Simulation summary

optB88-vdW gives pseudowollastonite-type strontium metasilicate a lattice constant a of 12.347 Å, a lattice constant b of 7.154 Å, a lattice constant c of 10.952 Å and a cell angle β of 111.49 degrees. As measured, SrSiO3 (C2/c) has a = 12.305, b = 7.129, c = 10.861 Å (single crystal, single-crystal diffraction, on the paper's own axes).

revPBE predicts that cotunnite-type barium iodide has a lattice constant a of 9.072 Å, a lattice constant b of 5.622 Å and a lattice constant c of 11.265 Å. Measurements on it find a = 8.922, b = 5.304, c = 10.695 Å (quoted from Brackett et al., on the paper's own axes).